## orthorhombic IrBaS2 in Cmcm, no. 63
DFT-HSE06 results
calculated band-gap energy: 0.00 eV

## trigonal NbZrC in P3m1, no. 156, periodic 3/3 multilayer
DFT-r2SCAN results
ρ: 6.965 g cm⁻³
average nearest-neighbour interatomic distance: 2.244 angstrom
lattice parameter a: 3.221 angstrom
c lattice constant: 15.61 angstrom
average distance from Nb to its 3 nearest neighbors: 2.213 angstrom
average distance from Zr to its 3 nearest neighbors: 2.289 angstrom

## monoclinic Zn4AuCuPt2La2 in P21/m, no. 11, periodic 2/2 multilayer
DFT-PBEsol results
calculated band-gap energy: 0.00 eV

## Nb2SiC in P63/mmc
SCAN results
E_f: -0.61 eV atom⁻¹

## trigonal CuNi3Ca2Ge2 in P3m1, no. 156
v2-sregTM results
density of states within about 0.4 eV of the Fermi energy: 0.518 states/eV per atom

## rhombohedral WTaS4 in R3m, no. 160, periodic 1/1 multilayer
r2SCAN+D3(BJ) results
density of states within about 0.4 eV of the Fermi energy: 0.329 states/eV per atom

## tetragonal Zr3Cd in I4/mmm, no. 139
DFT-HSE06 results
density of states within about 0.4 eV of the Fermi energy: 0.732 states/eV per atom

## monoclinic Sn2Ca4SrBa3Si2 in Pm, no. 6, periodic 1/1 multilayer
DFT-PBEsol results
calculated band-gap energy: 0.16 eV

## rhombohedral Rh3Zn3Ti2 in R-3m, no. 166, periodic 2/2 multilayer
DFT-r2SCAN results
E_f: -0.51 eV atom⁻¹

## orthorhombic Pt3Fe3Ti2 in Pmmm, no. 47
MACE-MPA-0 (machine-learned potential) results
Debye temperature (elastic): 372.2 K

## monoclinic RhMnAu2S4 in P2, no. 3, periodic 1/1 multilayer
AM05 results
density of states within about 0.4 eV of the Fermi energy: 0.422 states/eV per atom
spin polarization ratio near the Fermi energy: -63.32 %
maximum local spin moment: 2.022 μB

## cubic AgYLi2 in F-43m, no. 216
PET-OMAD-S (machine-learned potential) results
E_f: -0.06 eV atom⁻¹

## orthorhombic AgCuAuS2 in Pmmn, no. 59, periodic 2/2 multilayer
AM05 results
remark: doubtful: it includes the strain energy of another functional's geometry
E_f: 0.01 eV atom⁻¹

## SiGeO4 in P21, 2 + 2 superlattice
DFT-PBEsol results
average volume per atom: 14.8 Å³ per atom

## rhombohedral MgCd3Se4 in R3m, no. 160
DFT-r2SCAN results
directionally averaged hole effective mass (harmonic mean): 0.320 m0

## orthorhombic CdCu2GeSe2S2 in Fmm2, no. 42, periodic 1/1 multilayer
DFT-r2SCAN results
electron effective mass: 0.10 m0

## tetragonal Pt2CrV in P4/mmm, no. 123, periodic 3/3 multilayer
DFT-PBEsol results
average volume per atom: 13.5 Å³ per atom

## tetragonal AlFe3Ge2 in P4/mmm, no. 123
DFT (LDA) results
density of states within about 0.4 eV of the Fermi energy: 0.812 states/eV per atom

## hexagonal ZnAuPt2Sr4 in P-6m2, no. 187
DFT-HSE06 results
calculated band-gap energy: 0.00 eV

## SrNiPdGaSi in P4/nmm, 1 + 1 superlattice
DFT-HSE06 results
E_f: -0.67 eV atom⁻¹

## tetragonal americium oxychloride (AmOCl) in P4/nmm, no. 129
DFT-HSE06 results
maximum local spin moment: 5.971 μB

## TaIr3 in P63/mmc
mBEEF results
average volume per atom: 14.3 Å³ per atom
experiment: TaIr3 (Pm-3m): volume 14.70 Å³/atom (diffraction)

## tetragonal Ni3PtFe2 in P4/mmm, no. 123
DFT-r2SCAN results
density of states within about 0.4 eV of the Fermi energy: 0.882 states/eV per atom
spin polarization ratio near the Fermi energy: -57.44 %
maximum local spin moment: 2.949 μB

## tetragonal scandium nitride (ScN) in P42/mnm, no. 136
DFT-PBEsol results
electron effective mass: 0.53 m0

## triclinic NbTaBi2O8 in P-1, no. 2, periodic 2/2 multilayer
mTASK results
remark: doubtful
electron effective mass: 1.93 m0

## hexagonal Ir3PuB2 in P6/mmm, no. 191
DFT (LDA) results
net magnetization: 0.85 μ_B/atom

## hexagonal CrVTi10 in P-62m, no. 189, periodic 2/2 multilayer
SevenNet-0 (machine-learned potential) results
E_f: 0.02 eV atom⁻¹

## CaF2-type platinum dialuminide
WC results
average volume per atom: 17.2 Å³ per atom
experiment: volume 17.20 Å³/atom (diffraction)

## hexagonal Zn3Ta in P-6m2, no. 187
DFT-HSE06 results
calculated band-gap energy: 0.00 eV

## trigonal Sc2LiNaS4 in P3m1, no. 156, periodic 2/2 multilayer
DFT-PBEsol results
calculated band-gap energy: 1.33 eV

## monoclinic TiCr2Te2Se2 in Cm, no. 8, periodic 1/1 multilayer
DFT-PBEsol results
calculated band-gap energy: 0.00 eV

## tetragonal Al8Fe2CoMn in P4/mmm, no. 123, periodic 2/2 multilayer
PET-OMat-S (machine-learned potential) results
average volume per atom: 12.9 Å³ per atom